Simulation summary

Within GW (G0W0@PBE), cubic perovskite CsCaF3 in Pm-3m (+2.25% shear strain between [110] and [001]) is found to have a calculated E_g^dir of 10.49 eV.
hexagonal rhenium diboride in No. 194 was studied in r2SCAN+rVV10, where its electronic density of states near the Fermi level (within about 0.2 eV) equals 0.193 states/eV per atom.
Within PBE+D4, cubic disodium sulfide is found to have a ΔE relative to P63/mmc of -88.43 meV per atom.
Within DFT (PBE), the cadmium lead oxide CdPbO2 in No. 99 (remark: doubtful: it includes the strain energy of another functional's geometry) is found to have a ΔE_f of -0.89 eV atom⁻¹.
TaWSe4 in P-6m2 (+1.5% biaxial strain in the (0001) plane, other dimensions held) was studied in DFT-LDA, where its electronic density of states near the Fermi level (within about 0.2 eV) equals 0.429 states/eV per atom.
Within DFT (PBEsol), cubic lead titanium oxide in No. 221 is found to have an elastic stiffness constant C44 of 100.7 GPa, a Voigt-Reuss-Hill Poisson ratio ν_VRH of 0.278, a polycrystalline longitudinal elastic wave velocity v_l of 6.211 km/s, a transverse wave speed c_T in a polycrystalline solid of 3.442 km/s and a Debye temperature from elastic constants of 497.8 K. Measurements on it find a C44 of 62 GPa (cubic paraelectric, 783 K). Measurements on PbTiO3 (phase not stated) find a Poisson's ratio of 0.2 (approximate, ceramic with PbTiO3 main phase). Measurements on PbTiO3 (P4mm) find a Debye temperature of 337 K (polycrystal, calorimetric, specific heat).
the magnesium cadmium zinc sulfide MgCd2ZnS4 in No. 156 was studied in SevenNet-l3i5 (machine-learned potential), where its lowest zone-center optical phonon frequency (negative if imaginary) equals 35.51 cm⁻¹.
Within MACE-MPA-0 (machine-learned potential), Y2ScAlO6 in P4/mmm is found to have a lowest zone-center optical phonon frequency (negative if imaginary) of -288.8 cm⁻¹.
Within MACE-MPA-0 (machine-learned potential), SiGe2P4 in No. 11 is found to have a ΔE_f of 0.15 eV atom⁻¹.
Within DFT (PBEsol), Ga2AlP3 in Cc is found to have a mean atomic volume of 20.2 A^3/atom.
zirconium nitride bromide (ZrNBr) in No. 59 ((001) in-plane biaxial strain of +1.6%) was studied in r2SCAN+D3(BJ), where its direction-averaged in-plane stress σ_ip (positive for tension) equals 3.145 GPa.
Within MEAM (force field), L12 PdCu3 ((111) in-plane biaxial strain of -1%) is found to have a strain energy per atom of 2.295 meV per atom and a direction-averaged in-plane stress σ_ip (positive for tension) of -3.153 GPa.
Within DFT (PBEsol), the niobium molybdenum nitride NbMoN2 in No. 164 is found to have a lowest zone-center optical phonon frequency (negative if imaginary) of 198.1 cm⁻¹.
GeSi11 in No. 156 (in the SnSi11 lattice) was studied in rVV10, where its calculated band gap E_g equals 0.63 eV.
MnCoPd in I4mm was studied in DFT (PBEsol), where its ΔE_f equals 0.08 eV atom⁻¹.
Within DFT (PBE), Hf4ZrS2Se8 in No. 164 (remark: doubtful: it includes the strain energy of another functional's geometry) is found to have a ΔE_f of -1.38 eV atom⁻¹.
Within DFT (PBE), the cobalt copper cadmium nitride Co3Cu3Cd2N2 in No. 115 ((001) in-plane biaxial strain of +2.4%) is found to have an a of 3.991 Å, a c lattice constant of 7.684 Å, a ρ of 8.414 g/cm3, an average nearest-neighbour interatomic distance of 2.110 Å, a shortest center-to-vertex distance in the Co coordination polyhedron of 1.871 Å and a maximum distance from Co to its first-shell neighbors of 1.996 Å.
the gallium aluminum nitride GaAlN2 in No. 156 ((0001) in-plane biaxial strain of +1%) was studied in DFT (PBE) (remark: without LO-TO splitting), where its top zone-centre optical mode equals 743 cm⁻¹.
the La-Sc-In compound La2ScIn9 in No. 164 ((0001) in-plane biaxial strain of +3%) was studied in DFT (PBEsol), where its calculated band gap E_g equals 0.00 eV.
312 MAX phase Ti3C2Ge ((0001) in-plane biaxial strain of +0.75%) was studied in DFT (PBE), where its electronic density of states near the Fermi level (within about 0.4 eV) equals 0.306 states/eV per atom.
Mg4GeSiO8 in P3m1 was studied in DFT (PBEsol), where its directionally averaged hole effective mass (harmonic mean) equals 3.572 m_e.
Within PET-OMAD-S (machine-learned potential), InGa3B2P6 in P3m1 is found to have an elastic stiffness constant C44 of 41.96 GPa, a Voigt-Reuss-Hill Poisson ratio ν_VRH of 0.273, an empirically estimated Vickers hardness of 7.401 GPa, a polycrystalline longitudinal elastic wave velocity v_l of 6.161 km/s, a transverse wave speed c_T in a polycrystalline solid of 3.444 km/s and a Debye temperature from elastic constants of 437.2 K.
Within DFT (PBE), Ti6SeS5 in No. 187 (remark: doubtful: it includes the strain energy of another functional's geometry) is found to have a ΔE_f of -1.36 eV atom⁻¹.
the neodymium manganese tin germanide Nd3Mn9Sn3Ge2 in No. 38 was studied in DFT (PBE), where its a equals 3.913 Å, its unit cell dimension b equals 17.06 Å and its c lattice constant equals 9.715 Å.
Within DFT (PBEsol), silicon carbide (SiC) in No. 25 ((100) in-plane biaxial strain of +1.5%) is found to have a maximum distance from Si to its first-shell neighbors of 2.512 Å and an out-of-plane strain normal to (100) of -0.743 %.
antifluorite magnesium silicide was studied in AM05, where its mean atomic volume equals 21.5 A^3/atom. Experiment gives Mg2Si (Fm-3m) a volume of 21.22 Å³/atom (diffraction).
Within DFT (PBE), L10 NiFe in P4/mmm is found to have a magnetic moment per atom of 1.57 μB per atom. As measured, Fe0.5Ni0.5 (alloy, Fm-3m) has a saturation moment per atom of 1.56 μB (single crystal, 300 K, disordered, volume magnetization).
Within PET-OMat-S (machine-learned potential), the Co-Ag-Cu compound Co2AgCu in No. 187 is found to have a G_VRH of 52.38 GPa, an isotropic Young's modulus in the Voigt–Reuss–Hill (VRH) scheme of 140.0 GPa, an elastic stiffness constant C11 of 240.7 GPa, an elastic stiffness constant C12 of 138.7 GPa, an elastic stiffness constant C13 of 76.02 GPa and an elastic stiffness constant C33 of 233.0 GPa.
hexagonal sodium bismuthide in No. 194 was studied in RPBE, where its mean atomic volume equals 33.2 A^3/atom.
the cesium copper aluminum bromide Cs2CuAlBr6 in No. 123 was studied in PET-OMAD-S (machine-learned potential), where its elastic stiffness constant C44 equals 14.53 GPa.
spinel CdIn2Se4 in Fd-3m (+0.8% uniaxial strain along [111]) was studied in DFT (PBE), where its mean atomic volume equals 27.8 A^3/atom.
NaAgFBr in No. 160 was studied in DFT (PBEsol) (remark: without LO-TO splitting), where its top zone-centre optical mode equals 191 cm⁻¹.